DFT results

Sr2SiF8 (C2/m) (+2% uniaxial strain along [001]) was studied in r²SCANh, where its calculated bandgap energy equals 8.60 eV.
Within DFT (LDA), WV₃C₄ (Pmm2, No. 25) (lattice parameters set to WMo₃C₄ values) is found to have a calculated bandgap energy of 0.00 eV.
Within DFT-HSE06, ordered Cs₀.₅Rb₀.₅Br (P4/mmm, No. 123) is found to have a calculated bandgap energy of 5.43 eV.
Within DFT-HSE06, Al₂LaInSi (I4mm, No. 107) is found to have a calculated bandgap energy of 0.00 eV.
Within rMGGAC, BeHg₂STe₂ (P3m1, No. 156) is found to have a calculated bandgap energy of 0.73 eV.
CaWO₄ (calcium wolframate) (P2/c, No. 13) (biaxial ε∥ = +1.6%, (100) plane) was studied in r²SCAN+rVV10, where its calculated bandgap energy equals 3.82 eV.
BiScF₆ (R3̄, No. 148) was studied in DFT-HSE06, where its calculated bandgap energy equals 6.94 eV.
Within M05-2X, Se₅S₃ (P1, No. 1) is found to have a calculated bandgap energy of 4.98 eV.
Within DFT-PBEsol, Cr3Si-type Nb₃Si (biaxial ε∥ = +3%, (001) plane) is found to have a calculated bandgap energy of 0.00 eV. Measurements on unstrained Nb3Si (Pm-3n) find a band gap of 0 eV (a metal, no gap).
BaSr₂CaSe₄ (P2/m, No. 10) (-2% uniaxial strain parallel to [100]) was studied in DFT-HSE06, where its calculated bandgap energy equals 2.87 eV.
Within MS1, RbK₄AuP₂ (R3̄m, No. 166) is found to have a calculated bandgap energy of 1.60 eV.
Within DFT (LDA), Li2O (Fm-3m) is found to have a calculated bandgap energy of 4.98 eV. When Li2O (Fm-3m) is measured, the band gap is 8.0 eV (single crystal).
Within HISS, CoPd₈ (I4/mmm, No. 139) is found to have a calculated bandgap energy of 0.00 eV.
Within DFT-HSE06, MgAl (Pm3̄m, No. 221) is found to have a calculated bandgap energy of 0.00 eV. Experiment gives MgAl (phase not stated) a band gap of 0 eV (metallic, no gap).
V₄NiGa (Cmmm, No. 65) was studied in DFT-PBEsol, where its calculated bandgap energy equals 0.00 eV.
Within rev-vdW-DF2, Na₃Ag₃Sb₂ (R3̄m, No. 166) (-1% uniaxial strain parallel to [0001]) is found to have a calculated bandgap energy of 0.23 eV.
Within DFT-HSE06, CaSnSeTe (Pmm2, No. 25) (lattice parameters set to SrSnSeTe values) is found to have a calculated bandgap energy of 0.74 eV.
ordered In₀.₇₅Al₀.₂₅P (R3m, No. 160) was studied in r²SCAN+rVV10, where its calculated bandgap energy equals 1.48 eV. In the lab, In0.75Al0.25P (alloy, P63mc) shows a band gap of 2.05 eV (nanostructure, 300 K, cathodoluminescence).
Within r²SCANh, ε-indium(II) selenide (P6̄m2, No. 187) (under biaxial strain of +2.4% in the (0001) plane, other dimensions fixed) is found to have a calculated bandgap energy of 0.92 eV. In experiments on unstrained InSe (P-6m2), the band gap is 1.31 eV (4 K, near-band-edge photoluminescence peak).
Within DFT-PBEsol, LaLuSbTe (R3m, No. 160) is found to have a calculated bandgap energy of 0.00 eV.
TiGeO₄ (Pmma, No. 51) (2:2 superlattice) was studied in DFT-HSE06, where its calculated bandgap energy equals 3.73 eV.
Within N12, Ta4GeSiN2 (P-6m2) is found to have a calculated bandgap energy of 0.00 eV.
rhombohedral tetraaluminium tricarbide (R3̄m, No. 166) (+2.25% shear deformation between [11̄00] and [0001]) was studied in DFT (LDA), where its calculated bandgap energy equals 1.26 eV. Experiment gives unstrained Al4C3 (R-3m) a band gap of 2.3 eV (single crystal, optical absorption).
Within DFT-PBEsol, MgSiO₃ (magnesium metasilicate) (C2/m, No. 12) is found to have a calculated bandgap energy of 4.49 eV. In the lab, MgSiO3 (enstatite, Pbca) shows a band gap of 8.8 eV (300 K, normal-incidence specular reflectance).